DFT (PBE) predicts that Si2CN4 [Aea2, #41] (+3.6% biaxial strain in the (001) plane, other dimensions held) has a mean distance to the nearest neighbour of 1.530 Å, a shortest distance from C to its first shell of neighbours of 1.228 Å and a longest distance from C to its first shell of neighbours of 1.228 Å.
MACE-MPA-0 (machine-learned potential) predicts that Ca2Mg4AsBi3 [Cm] (+2.4% uniaxial strain along [001], other dimensions held) has an energy relative to the unstrained cell of 3.289 meV/atom and a uniaxial stress, positive in tension of 1.502 GPa.
PET-OMAD-S (machine-learned potential) predicts that Cd6PAs3 [R-3m] has a bulk modulus of 59 GPa.
DFT-LDA predicts that Pt3Fe3Mn2 [Pmm2, #25] (remark: doubtful) has a calculated band gap of 0.00 eV.
DFT (PBEsol) predicts that NiPdGeSi [P2_1/m, #11] has a density of 7.945 g/cm³, a mean distance to the nearest neighbour of 2.359 Å, a lattice constant a of 5.406 Å, a lattice constant b of 3.428 Å, a lattice constant c of 5.997 Å and a β of the conventional cell of 90.35 °.
DFT (PBEsol) gives ReO3-type tungstic oxide a volume of 13.8 Å³/atom. In the lab, WO3 (P21/c) shows a volume of 13.22 Å³/atom (diffraction).
HSE06@PBE gives tantalum(V) oxide [I4/mmm, #139] a calculated smallest direct gap of 3.435 eV. Experimentally, Ta2O5 (Amm2) has a band gap of 4.0 eV (powder, diffuse reflectance).
PBE+D3(BJ) predicts that AsTaCl8 [P2] (on the lattice of SbTaCl8) has a mean distance to the nearest neighbour of 2.315 Å and a mean distance from the As site to its 2 nearest neighbours of 2.195 Å.
DFT-LDA predicts that GeSiN2O [Cc, #9] (+3% biaxial strain in the (001) plane, other dimensions held) has a mean electron effective mass of 0.42 m_e.
HSEsol predicts that GaInPAs [Pmm2, #25] has a calculated band gap of 0.77 eV.
DFT (PBEsol) gives Co3Fe3Si2 [R3m, #160] (-4.5% biaxial strain in the (0001) plane, other dimensions held) a mean distance to the nearest neighbour of 2.305 Å, a shortest distance from Si to its first shell of neighbours of 2.298 Å and a longest distance from Si to its first shell of neighbours of 2.435 Å.
PBE+U gives Al2Mn2Li2O7 [P-31c, #163] a volume of 13.6 Å³/atom.
DFT (PBE) gives Ge3Si [C2/m, #12] a lowest optical phonon at the zone centre (negative if imaginary) of 83.59 cm⁻¹.
DFT (PBEsol) gives Sr2Na2CS [P-6, #174] a volume of 21.5 Å³/atom.
MACE-MPA-0 (machine-learned potential) gives ScTi2FeO6 [R3] (remark: without LO-TO splitting) a highest zone-center phonon frequency of 521 cm-1.
PET-OMat-S (machine-learned potential) gives Re3B [Cmcm, #63] (-1% uniaxial strain along [100]) a volume of 12.6 Å³/atom. In experiments on unstrained Re3B (Cmcm), the volume is 12.21 Å³/atom (diffraction).